Q: What does PET-OMat-S (machine-learned potential) give for HfTaC<sub>2</sub> [#123]?
A: The G<sub>H</sub> is 193.1 GPa, the E<sub>Hill</sub> is 468.2 GPa, the single-crystal elastic constant C11 is 515.8 GPa, the single-crystal elastic constant C12 is 181.9 GPa, the single-crystal elastic constant C13 is 111.8 GPa and the single-crystal elastic constant C33 is 598.0 GPa.
Experimentally, HfTaC2 (alloy, Fm-3m) has a Young's modulus of 523.8 GPa.

Task: estimate the PET-MAD-S 1.6 (machine-learned potential) result for GeCuPF [P4/mmm].
Answer: G<sub>H</sub> 43.75 GPa, E<sub>Hill</sub> 112.8 GPa, single-crystal elastic constant C11 126.4 GPa, single-crystal elastic constant C12 40.19 GPa, single-crystal elastic constant C13 58.55 GPa and single-crystal elastic constant C33 310.1 GPa

Q: What does PBEsol+SOC give for cuprite (Cu<sub>2</sub>O)?
A: The G<sub>H</sub> is 5.46 GPa, the E<sub>Hill</sub> is 16.16 GPa, the single-crystal elastic constant C11 is 142.1 GPa, the single-crystal elastic constant C12 is 125.5 GPa and the single-crystal elastic constant C44 is 4.09 GPa.
In the lab, Cu2O (Pn-3m) shows a shear modulus of 10.35 GPa (cuprite), a Young's modulus of 30.12 GPa, a C11 of 121 GPa, a C12 of 105 GPa (cuprite, simple cubic, quoted earlier experiment) and a C44 of 10.9 GPa (4 K, ultrasonic pulse echo).

Q: What does PBE+D3(BJ) give for wurtzite InSb (remark: doubtful)?
A: The G<sub>H</sub> is 18.07 GPa, the E<sub>Hill</sub> is 47.35 GPa, the single-crystal elastic constant C11 is 66.70 GPa, the single-crystal elastic constant C12 is 34.14 GPa, the single-crystal elastic constant C13 is 22.10 GPa and the single-crystal elastic constant C33 is 83.80 GPa.
In experiments on InSb (F-43m), the shear modulus is 23 GPa (isotropic average). In experiments on InSb (zincblende, F-43m), the Young's modulus is 61.9 GPa (isotropic polycrystal average).

Task: estimate the MACE-MPA-0 (machine-learned potential) result for Hf<sub>2</sub>Ni<sub>2</sub>GeSi [#31].
Answer: G<sub>H</sub> 82.13 GPa, E<sub>Hill</sub> 210.4 GPa, Poisson's ratio (Voigt–Reuss–Hill average) 0.281, longitudinal wave speed c<sub>L</sub> in a polycrystal 5.066 km/s, aggregate shear-wave velocity V<sub>S</sub> 2.796 km/s and Debye temperature Θ<sub>D</sub> from the average sound velocity 374.9 K

Task: estimate the rigid-ion Morse (force field) result for TiO<sub>2</sub> [#154].
Answer: G<sub>H</sub> 17.83 GPa, E<sub>Hill</sub> 49.98 GPa, single-crystal elastic constant C11 114.3 GPa, single-crystal elastic constant C12 59.22 GPa, single-crystal elastic constant C13 74.90 GPa and single-crystal elastic constant C33 114.3 GPa
When TiO2 (phase not stated) is measured, the Young's modulus is 280 GPa (typical, dense ceramic). When TiO2 (rutile, P42/mnm) is measured, the shear modulus is 113.6 GPa (298 K).

Q: What does PET-OMat-S (machine-learned potential) give for Ni<sub>3</sub>Pd<sub>3</sub>Sn<sub>2</sub> [#6]?
A: The G<sub>H</sub> is 39.38 GPa and the E<sub>Hill</sub> is 108.8 GPa.

Q: What does PET-OMat-S (machine-learned potential) give for rutile GeO<sub>2</sub> (in the unit cell of VO<sub>2</sub>) (remark: doubtful: it relaxed to a cell whose proportions differ from the given one's by over 8%)?
A: The G<sub>H</sub> is 102.1 GPa, the E<sub>Hill</sub> is 250.7 GPa, the single-crystal elastic constant C11 is 213.0 GPa, the single-crystal elastic constant C12 is 95.17 GPa, the single-crystal elastic constant C13 is 118.2 GPa and the single-crystal elastic constant C33 is 328.6 GPa.
As measured, unstrained GeO2 (P42/mnm) has a C33 of 599.4 GPa (single crystal, ultrasonics). As measured, unstrained GeO2 (rutile structure, P42/mnm) has a C11 of 337.2 GPa (298 K), a C12 of 188.2 GPa (298 K) and a C13 of 187.4 GPa (298 K). As measured, unstrained GeO2 (tetragonal, P42/mnm) has a shear modulus of 150 GPa (isotropic average) and a Young's modulus of 378 GPa (isotropic average).

Q: What does SevenNet-0+D3(BJ) (machine-learned potential) give for Ge<sub>4</sub>N<sub>4</sub>SO [#8]?
A: The G<sub>H</sub> is 46.54 GPa, the E<sub>Hill</sub> is 112.2 GPa, the Poisson's ratio (Voigt–Reuss–Hill average) is 0.206, the longitudinal wave speed c<sub>L</sub> in a polycrystal is 5.267 km/s, the aggregate shear-wave velocity V<sub>S</sub> is 3.205 km/s and the Debye temperature Θ<sub>D</sub> from the average sound velocity is 432.6 K.

Q: What does PET-OMAD-S (machine-learned potential) give for Li4AsI [I4/mmm]?
A: The G<sub>H</sub> is 12.57 GPa, the E<sub>Hill</sub> is 32.21 GPa, the single-crystal elastic constant C11 is 38.56 GPa, the single-crystal elastic constant C12 is 16.25 GPa, the single-crystal elastic constant C13 is 8.87 GPa and the single-crystal elastic constant C33 is 82.33 GPa.

Task: estimate the DFT-PBEsol result for TiSiO<sub>4</sub> [#216] (in the unit cell of ZrSiO<sub>4</sub>).
Answer: G<sub>H</sub> 33.11 GPa, E<sub>Hill</sub> 84.97 GPa, single-crystal elastic constant C11 97.94 GPa, single-crystal elastic constant C12 49.01 GPa and single-crystal elastic constant C44 40.55 GPa

Task: estimate the DFT (LDA) result for InScSe3 [P63/mmc].
Answer: G<sub>H</sub> 15.30 GPa, E<sub>Hill</sub> 42.62 GPa, single-crystal elastic constant C11 89.34 GPa, single-crystal elastic constant C12 79.59 GPa, single-crystal elastic constant C13 32.24 GPa and single-crystal elastic constant C33 127.5 GPa

Task: estimate the PET-MAD-S 1.6 (machine-learned potential) result for CsTlCl<sub>2</sub> [#164].
Answer: G<sub>H</sub> 6.57 GPa, E<sub>Hill</sub> 17.50 GPa, single-crystal elastic constant C11 21.81 GPa, single-crystal elastic constant C12 13.88 GPa, single-crystal elastic constant C13 13.85 GPa and single-crystal elastic constant C33 30.88 GPa

Task: estimate the DFT (LDA) result for InAl<sub>2</sub>As<sub>3</sub> [#119].
Answer: G<sub>H</sub> 35.78 GPa, E<sub>Hill</sub> 91.71 GPa, single-crystal elastic constant C11 126.0 GPa, single-crystal elastic constant C12 31.15 GPa and single-crystal elastic constant C13 54.09 GPa

Task: estimate the PET-OMat-S (machine-learned potential) result for Hf2Zr3Al [R32].
Answer: G<sub>H</sub> 34.64 GPa, E<sub>Hill</sub> 92.35 GPa, single-crystal elastic constant C11 129.3 GPa, single-crystal elastic constant C12 64.78 GPa, single-crystal elastic constant C13 74.62 GPa and single-crystal elastic constant C33 146.0 GPa

Task: estimate the rev-vdW-DF2 result for B1 GaN.
Answer: G<sub>H</sub> 143.8 GPa, E<sub>Hill</sub> 350.5 GPa, single-crystal elastic constant C11 323.5 GPa, single-crystal elastic constant C12 149.4 GPa, single-crystal elastic constant C44 201.4 GPa and Poisson's ratio (Voigt–Reuss–Hill average) 0.218
Experimentally, GaN (P63mc) has a shear modulus of 118 GPa, a Young's modulus of 290 GPa and a Poisson's ratio of 0.23 (biaxial strain, survey of literature data, x-ray lattice strain).

Task: estimate the rigid-ion Morse (force field) result for MgZnSn2O6 [Cm].
Answer: G<sub>H</sub> 36.58 GPa, E<sub>Hill</sub> 96.79 GPa, Poisson's ratio (Voigt–Reuss–Hill average) 0.323, longitudinal wave speed c<sub>L</sub> in a polycrystal 4.887 km/s, aggregate shear-wave velocity V<sub>S</sub> 2.499 km/s and Debye temperature Θ<sub>D</sub> from the average sound velocity 364.1 K

Task: estimate the SevenNet-l3i5 (machine-learned potential) result for BaSnHf<sub>2</sub>O<sub>6</sub> [#123].
Answer: G<sub>H</sub> 78.35 GPa, E<sub>Hill</sub> 202.2 GPa, single-crystal elastic constant C11 307.6 GPa, single-crystal elastic constant C12 92.63 GPa, single-crystal elastic constant C13 85.59 GPa and single-crystal elastic constant C33 302.7 GPa

Q: What does MACE-MPA-0 (machine-learned potential) give for PrN [#225]?
A: The G<sub>H</sub> is 93.78 GPa, the E<sub>Hill</sub> is 231.1 GPa, the single-crystal elastic constant C11 is 264.5 GPa, the single-crystal elastic constant C12 is 83.37 GPa, the single-crystal elastic constant C44 is 95.99 GPa and the Poisson's ratio (Voigt–Reuss–Hill average) is 0.232.

Task: estimate the MACE-MPA-0 (machine-learned potential) result for Ba<sub>2</sub>ZrFeO<sub>6</sub> [#225].
Answer: G<sub>H</sub> 43.70 GPa, E<sub>Hill</sub> 116.5 GPa, single-crystal elastic constant C11 146.5 GPa, single-crystal elastic constant C12 100.8 GPa, single-crystal elastic constant C44 67.31 GPa and Poisson's ratio (Voigt–Reuss–Hill average) 0.333

Task: estimate the DFT-PBEsol result for SrAl<sub>2</sub>Te<sub>4</sub> [#97].
Answer: G<sub>H</sub> 17.41 GPa, E<sub>Hill</sub> 43.33 GPa, single-crystal elastic constant C11 39.70 GPa, single-crystal elastic constant C12 19.92 GPa and single-crystal elastic constant C13 16.75 GPa

Q: What does r2SCAN+rVV10 give for PbHgTe2 [P4/mmm]?
A: The G<sub>H</sub> is 17.40 GPa, the E<sub>Hill</sub> is 46.50 GPa, the single-crystal elastic constant C11 is 70.19 GPa, the single-crystal elastic constant C12 is 45.49 GPa, the single-crystal elastic constant C13 is 25.61 GPa and the single-crystal elastic constant C33 is 92.38 GPa.

Task: estimate the DFT-PBEsol result for Sr<sub>2</sub>ScMnO<sub>5</sub>F [#47] (remark: not the ground state).
Answer: G<sub>H</sub> 91.07 GPa, E<sub>Hill</sub> 226.4 GPa, maximum local spin moment 2.336 μB, Poisson's ratio (Voigt–Reuss–Hill average) 0.243, longitudinal wave speed c<sub>L</sub> in a polycrystal 7.243 km/s and aggregate shear-wave velocity V<sub>S</sub> 4.221 km/s

Q: What does SevenNet-l3i5 (machine-learned potential) give for Mg<sub>2</sub>SO<sub>4</sub> [#13]?
A: The G<sub>H</sub> is 17.52 GPa and the E<sub>Hill</sub> is 44.68 GPa.